Calculated properties

We ran PBE on AlCu2ScO4 in P2/m and found that its V/N is 11.7 Å³/atom.
When Y3ScCu4 in Im-3m (-0.5% biaxial strain in the (111) plane) is calculated with SevenNet-0 (machine-learned potential), the V/N is 20.0 Å³/atom.
When ordered Mg0.5Zn0.5S0.5Se0.25Te0.25 in P1 (-2% biaxial strain parallel to (001)) is calculated with PET-OMat-S (machine-learned potential), the V/N is 24.3 Å³/atom.
We ran SevenNet-l3i5 (machine-learned potential) on pyrite-type HAlO2 (uniaxial strain ε = +1.6% along [001]) and found that its V/N is 6.9 Å³/atom. In the lab, unstrained HAlO2 (Pnma) shows a volume of 7.38 Å³/atom (diffraction).